| Compound | Symmetry | System | experimental value | Functional | Remark | Result |
|---|---|---|---|---|---|---|
| Li3Sb | Fm-3m | - | volume 17.75 Å³/atom (diffraction) | PBEsol | - | V/N 17 Å³/atom |
| Hf3S4Se2 | Cm | - | - | SevenNet-0+D3(BJ) (machine-learned potential) | - | V/N 22 Å³/atom |
| Li2HfO3 | Immm | - | Li2HfO3 (Cc): density 6.54 g/cm³ (directly measured, not X-ray density) | PBEsol | - | density 6.863 g cm⁻³; average nearest-neighbor distance 2.068 Å |
| Ga8Se5S3 | Cm | - | - | r2SCAN+D3(BJ) | - | formation energy -0.7 eV per atom |
| rock-salt InN | - | on the lattice of HfN | unstrained InN (P63mc): Debye temperature 660 K (298 K) | PET-MAD-S 1.6 (machine-learned potential) | - | longitudinal wave speed cL in a polycrystal 7.078 km s⁻¹; transverse sound velocity vt of the polycrystalline aggregate 3.873 km s⁻¹; elastic Debye temperature θD 567.6 K |
| HfSnS3Se | P3m1 | - | - | rev-vdW-DF2 | - | formation energy -1.0 eV per atom |
| HfSn3S3Se5 | P3m1 | - | - | r2SCAN+rVV10 | doubtful: it includes the strain energy of another functional's geometry | formation energy -0.8 eV per atom |
| SnWO5 | Pmn21 | +3% uniaxial strain along [100], other dimensions held | - | PBE | - | orientationally averaged effective hole mass (harmonic average) 2.454 m_e; elastic strain energy 10.96 meV/atom; σ_uniaxial (tensile > 0) 8.069 GPa |
| O1-NiO2 | - | -0.5% biaxial strain in the (0001) plane | - | PET-MAD-S 1.6+D3(BJ) (machine-learned potential) | - | V/N 10 Å³/atom |
| MgS2 | R-3m | - | - | PBE+D3 | - | calculated E_gap 1.0 eV |
| Ca2TiSiO6 | P4/mmm | - | Ca2TiSiO6 (Fm-3m): bulk modulus 188 GPa (ultrasonic interferometry) | SevenNet-l3i5+D3(BJ) (machine-learned potential) | - | compression modulus 212 GPa |
| BaSnZr2O6 | Pmm2 | +1% biaxial strain in the (001) plane | - | PBEsol | - | V/N 15 Å³/atom |
| YGaO3 | R32 | on the lattice of YAlO3 | - | PBE | without LO-TO splitting | ω_max(Γ) 659 1/cm |
| L12 PdCu3 | Pm-3m | on the lattice of AuCu3 | - | PET-MAD-S 1.6 (machine-learned potential) | - | compression modulus 98 GPa |
| PbIn2ZrO6 | R32 | - | - | PBE | - | electron band mass 0.91 m_e |
| Cu4In3AlO8 | C2/m | +1.5% biaxial strain in the (001) plane, other dimensions held | - | PBEsol | - | elastic strain energy 6.083 meV/atom; mean biaxial stress (tension positive) 5.296 GPa |
| Ta4Nb3C7 | R-3m | +2% biaxial strain in the (0001) plane | - | PET-OMat-S (machine-learned potential) | - | elastic strain energy 13.67 meV/atom; mean biaxial stress (tension positive) 9.628 GPa |
| Nb4AsP3 | C2 | +1% biaxial strain in the (001) plane | - | PET-OMAD-S (machine-learned potential) | - | V/N 16 Å³/atom |
| Cs4MgAs2Cl12 | R-3m | - | - | SevenNet-0 (machine-learned potential) | - | VRH shear modulus G 3.54 GPa; modulus of elasticity (Hill average) 9.43 GPa; C11 17.71 GPa; C12 7.50 GPa; C13 5.14 GPa; C33 13.95 GPa |
| CdHgZn2S4 | P3m1 | at 6 GPa | - | PBE | - | lowest optical phonon frequency at Γ (imaginary shown as negative) 15.06 1/cm |
| W3NbS4Te4 | Pm | +2.4% biaxial strain in the (010) plane | - | r2SCAN+D3(BJ) | - | largest Nb–ligand distance in the first coordination shell 2.428 Å; strain perpendicular to the (010) plane -1.478 % |
| Al2NCl | - | 2D sheet, +1.5% biaxial strain in its plane | - | PBE | - | average nearest-neighbor distance 1.960 Å; out-of-plane distance between the outermost atoms 5.615 Å; d_min(N–first shell) 1.831 Å; largest N–ligand distance in the first coordination shell 1.850 Å |
| GaIn5N6 | P3m1 | +1.2% uniaxial strain along [0001] | - | PBEsol | - | mean transverse normal strain -0.326 % |
| TiHfC2 | P4/mmm | - | - | MACE-MPA-0 (machine-learned potential) | - | V/N 12 Å³/atom |